Calculated properties

## YZrAs2 in R-3m
GGA-PBEsol results
remark: without LO-TO splitting
ω_max(Γ): 240 1/cm

## ordered Sn0.125Ge0.125Si0.75 in Pmm2
GFN1-xTB (tight binding) results
remark: without LO-TO splitting
ω_max(Γ): 461 1/cm

## Ba1 Na4 P2 in R-3m
r²SCAN results
remark: without LO-TO splitting
ω_max(Γ): 249 1/cm

## Al2 As1 Bi2 In1 in P3m1
HSE results
remark: without LO-TO splitting
ω_max(Γ): 308 1/cm

## Ir2 Sc3 Zn1 in P4/mmm
PET-OMAD-S (machine-learned potential) results
remark: without LO-TO splitting
ω_max(Γ): 297 1/cm

## Sc1 Zn2 Zr1 in Amm2
PET-OMAD-S (machine-learned potential) results
remark: without LO-TO splitting
ω_max(Γ): 230 1/cm

## La3LuCu4O4 in I4mm
GGA-PBEsol results
remark: without LO-TO splitting
ω_max(Γ): 586 1/cm

## In2 N7 Sc2 Y3 in R-3m
GGA-PBEsol results
remark: without LO-TO splitting
ω_max(Γ): 592 1/cm

## As3 Ba3 In2 P1 in C2
HSE results
remark: without LO-TO splitting
ω_max(Γ): 299 1/cm

## θ-Ni2Si in P63/mmc
PET-OMat-S (machine-learned potential) results
remark: without LO-TO splitting
ω_max(Γ): 400 1/cm

## Ag1 C2 Cs1 in P42/mmc
r²SCAN results
remark: without LO-TO splitting
ω_max(Γ): 2017 1/cm
experiment: highest zone-centre phonon 1965 cm⁻¹ (powder, Raman)

## Ge2 Ta1 in Fddd
PET-OMat-S (machine-learned potential) results
remark: without LO-TO splitting
ω_max(Γ): 258 1/cm

## Ca2Zn2S3Se in Pm
PET-OMat-S (machine-learned potential) results
remark: without LO-TO splitting
ω_max(Γ): 300 1/cm

## Al2 Se5 in I4/m, (001) in-plane biaxial strain of -0.5%
PBEsol+D3(BJ)-ATM results
remark: without LO-TO splitting
ω_max(Γ): 405 1/cm

## Al1 Li1 Mg2 Se4 in I-4
GGA-PBEsol results
remark: without LO-TO splitting
ω_max(Γ): 380 1/cm

## Ca1 Cu1 Ir1 La1 in Amm2
HSE results
remark: without LO-TO splitting
ω_max(Γ): 184 1/cm

## MoPt2-type VPt2, (010) in-plane biaxial strain of -0.75%
HSE results
remark: without LO-TO splitting
ω_max(Γ): 242 1/cm

## Cu2 S3 Si1 Te1 Zn1 in Cm
r²SCAN results
remark: without LO-TO splitting
ω_max(Γ): 479 1/cm

## C6 Nb2 Si3 Ta1 in P3m1
GGA-PBEsol results
remark: without LO-TO splitting
ω_max(Γ): 795 1/cm

## Al2 Ge1 O6 Zn1 in R3
r²SCAN results
remark: without LO-TO splitting
ω_max(Γ): 733 1/cm

## InGa2AlP4 in P-42m
GGA-PBEsol results
remark: without LO-TO splitting
ω_max(Γ): 421 1/cm

## Ag1 Cd1 Li1 O2 in P3m1
GGA-PBEsol results
remark: without LO-TO splitting
ω_max(Γ): 473 1/cm

## Al1 P1 in P42/mnm, +3% biaxial strain in (100), no Poisson relaxation
r2SCAN+D3(BJ)-ATM results
remark: without LO-TO splitting
ω_max(Γ): 432 1/cm

## K1 P3 in I4/mcm
r2SCAN+D3(BJ)-ATM results
remark: without LO-TO splitting
ω_max(Γ): 819 1/cm

## Al1 Cu1 Se2 in Pm, at 0.5 GPa
r2SCAN+D3(BJ) results
remark: without LO-TO splitting
ω_max(Γ): 381 1/cm

## ordered Cd0.25Zn0.75Se0.75Te0.25 in Pmm2, +1.2% [010] uniaxial strain
HSE results
remark: without LO-TO splitting
ω_max(Γ): 219 1/cm

## Ba2 O6 Rh1 V1 in Fm-3m
r²SCAN results
remark: without LO-TO splitting
ω_max(Γ): 705 1/cm

## Ce2 O2 Se1 in P-3m1
MACE-MPA-0 (machine-learned potential) results
remark: without LO-TO splitting
ω_max(Γ): 345 1/cm

## CdBe3Te4 in R3m
r²SCAN results
remark: without LO-TO splitting
ω_max(Γ): 494 1/cm

## Pb1 Ta2 in I4/mmm
optB88-vdW results
remark: without LO-TO splitting
ω_max(Γ): 154 1/cm

## Ag2 Mg1 Se4 Sn1 in I-42m, (100) in-plane biaxial strain of +0.5%
SevenNet-l3i5+D3(BJ) (machine-learned potential) results
remark: without LO-TO splitting
ω_max(Γ): 278 1/cm

## Mo3 Se8 Sn1 in R-3
GGA-PBEsol results
remark: without LO-TO splitting
ω_max(Γ): 241 1/cm